DFT results

According to PET-OMat-S (machine-learned potential), Nb$_2$SC MAX phase (P6$_3$/mmc) has a volume of 14 Å³ per atom.

According to DFT-PBEsol, Sr$_2$Pd (I4/mcm) has an elastic constant C33 of 40.05 GPa, an elastic constant C44 of 10.02 GPa, a Poisson's ratio (Hill average) of 0.298, a longitudinal speed of sound in a polycrystal of 3.174 km/s, a transverse speed of sound in a polycrystal of 1.704 km/s and an elastic Debye temperature of 178.5 K.

According to DFT-HSE06, a (10-10)-oriented surface of Sr$_2$Cu$_3$Al$_6$ (P-62m) (6.7 Å thick) (remark: doubtful) has a density of states within about 0.2 eV of the Fermi level of 0.271 states/eV per atom.

At the r2SCAN+rVV10 level, a substitutional iron impurity at the vanadium site ($\mathrm{Fe_{V}}$) in zircon-type lutetium vanadate (I4$_1$/amd) (1 out of 6) shows a net spin moment of the cell of 3 μB and a largest spin moment on one atom of 2.188 μB.

According to DFT-PBEsol, a (1 0 0)-oriented surface of YFeGe (I4/mmm) (8.0 Å thick) has a magnetic moment of 0.4 μB per atom.

At the DFT-HSE06 level, a (11-20)-oriented surface of HfZr$_3$Sb$_2$P$_2$ (P3m1) (9.5 Å thick) (remark: doubtful: it includes the strain energy of another functional's geometry) shows a surface energy of 1.7 J/m².

According to GAM, the (100) surface of Ni4ZnAl (C2/m) (3.8 Å film) (remark: doubtful: it includes the strain energy of another functional's geometry) has a surface energy of 2.3 J/m².

As measured, KBiSe2 (R-3m) has a band gap of 1.09 eV (powder, diffuse reflectance). According to DFT-HSE06, KBiSe$_2$ (R3m) has a computed widest gap near the Fermi level of 1.625 eV and a computed gap between filled and empty levels of 1.625 eV.